[DD-RSH-CAM] solid hydrogen peroxide (HO) in P4₁2₁2, at 6 GPa: computed Eg = 10.9 eV
[rVV10] TiZr₃S₅Se₃ in P3m1: ρ_calc = 4.207 g/cm³, mean NN distance = 2.599 Å, cell parameter a = 3.691 Å, lattice parameter c = 24.04 Å, ⟨dNN⟩ (Zr site, 6-fold coordination) = 2.624 Å
[HSE06+D3(BJ)] AsTeS₂ in P1 (remark: doubtful): hole effective mass mh* harmonically averaged over directions = 0.334 m₀
[PBEsol] CdMg₃ZnSTe₄ in Cm: hole effective mass mh* harmonically averaged over directions = 0.487 m₀, Voigt–Reuss–Hill shear modulus = 14.65 GPa, E_VRH = 39.42 GPa, highest Γ-point phonon frequency of the simulation cell = 339.7 cm^-1, enthalpy of mixing ΔH_mix from the Imm2 end members CdZn₄STe₄ and CdMg₄STe₄ = 0.597 meV atom⁻¹, Poisson's ratio (Voigt–Reuss–Hill average) = 0.346
[HSE06] Ni₇Hg intermetallic in Fm-3m: mean atomic volume = 12 A^3/atom
[M06-2X] gallium aluminum oxide (GaAlO₃) in R3m, at 0.5 GPa: computed Eg = 7.4 eV [experimental value: GaAlO3 (alloy, R-3c): band gap = 6.45 eV (film, XPS energy-loss onset)]
[HSE06] ordered Ni₄Sn₀.₅Ge₀.₅ in C2/m, on the lattice of Pd8SnGe: N(E) within ~0.2 eV of EF = 0.389 states/eV per atom, near-EF spin polarization = -14.75 %, maximum local spin moment = 1.013 Bohr magnetons
[r2SCAN] CsRb₂Br₃F₆ in C2/m: hole effective mass mh* harmonically averaged over directions = 3.164 m₀, highest Γ-point phonon frequency of the simulation cell = 455.7 cm^-1, enthalpy of mixing ΔH_mix from the R-3m end members RbBrF₂ and CsBrF₂ = 0.536 meV atom⁻¹
[r2SCAN] RuRhPt₄Al₆ intermetallic in I4/mmm: mean atomic volume = 14 A^3/atom
[PET-OMAD-S (machine-learned potential)] Li₂SiSSe₂ in Cmc2₁ (remark: without LO-TO splitting): maximum zone-center phonon frequency (no LO-TO splitting) = 472 cm^-1
[BEEF-vdW] indium telluride (InTe) in Fm-3m: computed Eg = 0.0 eV [experimental value: InTe (I4/mcm): band gap = 0.22 eV (polycrystal, optical absorption)]
[PBEsol] SrCa₂Ga₃ intermetallic in P4/mmm: unscreened plasma energy averaged over polarisation directions = 5.698 eV, free-carrier plasma energy in the ab plane = 5.831 eV, unscreened plasma frequency along c = 5.423 eV, ρ0λ averaged over transport directions = 12.00 10⁻¹⁶ Ω m², ρλ figure of merit for basal-plane transport = 11.67 10⁻¹⁶ Ω m², c-axis resistivity scaling figure of merit (ρ0λ) = 12.71 10⁻¹⁶ Ω m²
[SevenNet-l3i5 (machine-learned potential)] zirconium lead oxide (Zr₃PbO₈) in C222: ΔHf = -2.7 eV per atom
[r2SCAN] calcium niobium phosphide (CaNbP₂) in R-3m: ρλ figure of merit for basal-plane transport = 10.97 10⁻¹⁶ Ω m², c-axis resistivity scaling figure of merit (ρ0λ) = 31.28 10⁻¹⁶ Ω m²
[MACE-MPA-0 (machine-learned potential)] In₃Ga₂P₂Sb₃ in C2 (remark: without LO-TO splitting): maximum zone-center phonon frequency (no LO-TO splitting) = 321 cm^-1
[PBEsol] magnesium niobium oxide (MgNb₂O₆) in Pbcn: total (electronic + ionic) dielectric constant = 22 [experimental value: static permittivity = 21.4 (ceramic, at microwave frequencies)]